DFT results

According to r2SCAN, Sc2BAlN4 (P3m1) (remark: without LO-TO splitting) has a highest-frequency Γ mode without LO–TO splitting of 1135 1/cm.
According to HSE12+SOC, NiAl2 (Fm-3m) (remark: without LO-TO splitting) has a highest-frequency Γ mode without LO–TO splitting of 317 1/cm.
At the r2SCAN level, LaPtP (P63/mmc) shows a density of 9.518 g/cc, an average nearest-neighbor distance of 2.690 Å, a cell parameter a of 4.225 Å, a unit cell dimension c of 8.238 Å and an average distance from the P site to its 3 nearest neighbors of 2.439 Å.
According to TPSSh, potassium hexafluorophosphate (KPF6) (Fm-3m) has a calculated minimum direct energy gap of 8.870 eV.
According to r2SCAN+D3(BJ), ZrV2S3Se3 (P3m1) has a density of states within about 0.2 eV of the Fermi energy of 0.366 states/eV per atom, a spin polarization near the Fermi level of 81.98 % and a highest spin magnetic moment among all atomic sites of 1.311 Bohr magnetons.
According to PBEsol, InGaNSb (P21/m) (remark: without LO-TO splitting) has a highest-frequency Γ mode without LO–TO splitting of 662 1/cm.
At the PBEsol level, Sc2AlF9 (P-3m1) (under biaxial strain of -2.4% in the (0001) plane, other dimensions fixed) (remark: without LO-TO splitting) shows a highest-frequency Γ mode without LO–TO splitting of 745 1/cm.
According to HSE06, Fr2K2OCl2 (I4/mmm) has a highest Gamma-point phonon wavenumber of the calculated cell of 248.6 1/cm.
At the r2SCAN level, TaCu2In (Fm-3m) (+2% biaxial strain in the (110) plane) shows a density of 11.28 g/cc, an average nearest-neighbor distance of 2.688 Å, a shortest bond length from Cu to its first coordination sphere of 2.687 Å, a distance from copper to the furthest atom in its first coordination sphere of 2.763 Å and a (110) out-of-plane strain of -1.934 %.
According to HSE06+D3(BJ), Hf2ZrSe2Te4 (P3m1) (+1.6% uniaxial strain along [11-20]) has a cell volume per atom of 27.0 A^3/atom.
At the r2SCAN level, Li2CrOBr5 (Cm) shows a ΔEf of -1.31 eV per atom.
According to HSE12s+SOC, V4C2AsSe (P-6m2) (on the lattice of Ti4C2AsSe) has a density of states within about 0.2 eV of the Fermi energy of 0.493 states/eV per atom.
At the LDA level, CaPbTe2 (P4/mmm) shows a frequency of the lowest Γ-point optical mode (negative values denote imaginary frequencies) of 28.23 1/cm.
According to PBEsol, B2NP (Pmn21) (at 9 GPa) (remark: without LO-TO splitting) has a highest-frequency Γ mode without LO–TO splitting of 1037 1/cm.
At the rev-vdW-DF2 level, InGeTe (R-3m) (same cell size and shape as InSnTe) shows a density of states within about 0.2 eV of the Fermi energy of 0.088 states/eV per atom.
At the PET-OMAD-S (machine-learned potential) level, LaVO4 (I41/a) (started as I41/a) (remark: without LO-TO splitting) shows a highest-frequency Γ mode without LO–TO splitting of 804 1/cm. In the lab, LaVO4 (monazite, P21/c) shows a highest zone-centre phonon of 881 cm⁻¹ (infrared).
According to HSE06, PtSiS3 (C2/m) has a calculated minimum direct energy gap of 2.838 eV and a hole effective mass (harmonic mean over directions) of 0.949 m₀.
According to r2SCAN, Sr2Ca2Bi2S (I4/mmm) (uniaxial [001] strain of -1.5%) has an energy relative to the unstrained structure of 2.052 meV atom⁻¹ and a uniaxial normal stress (compression negative) of -1.313 GPa.
According to r2SCAN, Mg2GeO4 (P-3m1) (on the lattice of Mg2SiO4) has an average nearest-neighbor distance of 1.824 Å and an average distance from the Ge site to its 4 nearest neighbors of 1.753 Å.
At the vdW-DF2 level, Zr2PbGeS6Se2 (Cm) (at 6 GPa) shows a calculated Eg of 0.44 eV.
According to r2SCAN+D3(BJ)-ATM, SrLaAsS (R3m) (remark: doubtful) has an average electronic part of the relative permittivity of 7.623 and a static refractive index n(0) averaged over directions of 2.761.
According to r2SCAN+SOC, ZrTiCo2Cu2In2 (P-4m2) has a cell volume per atom of 15.0 A^3/atom.
According to HSE06, scandium sesquiselenide (Sc2Se3) (R-3c) (same cell size and shape as Sc2S3) has a calculated Eg of 1.64 eV. When unstrained Sc2Se3 (Fddd) is measured, the band gap is 2.13 eV.
According to PBEsol, NbRuP (F-43m) has a frequency of the lowest Γ-point optical mode (negative values denote imaginary frequencies) of 247.5 1/cm.
At the PBEsol level, AuBS2 (P21) (remark: doubtful) shows a unit cell dimension c of 6.900 Å and an average distance from the Au site to its 5 nearest neighbors of 2.429 Å.
According to r2SCAN, RbScZnBr3Cl3 (P1) (remark: doubtful) has an average electron effective mass of 1.79 m₀.
According to rVV10, 3R-NbS2 (R3m) (-1% biaxial strain in the (0001) plane) has a cell volume per atom of 19.7 A^3/atom.
According to PBEsol, Sr2CoAuP (P4/mmm) (remark: without LO-TO splitting) has a highest-frequency Γ mode without LO–TO splitting of 632 1/cm.
According to r2SCAN, In4AlN5 (Imm2) (uniaxial [010] strain of +2.4%) (remark: without LO-TO splitting) has a highest-frequency Γ mode without LO–TO splitting of 667 1/cm.
According to PET-OMat-S (machine-learned potential), MnAuGa (P63/mmc) has a bulk modulus of 96 GPa.
At the vdW-DF2 level, barium bismuth oxide (BaBiO3) (P-1) shows a cell volume per atom of 18.1 A^3/atom. Experimentally, BaBiO3 (C2/m) has a volume of 16.51 Å³/atom (diffraction).
At the r2SCANh level, Al2NP (Pmn21) (-1% isotropic strain within the (001) plane) shows a calculated minimum direct energy gap of 1.227 eV.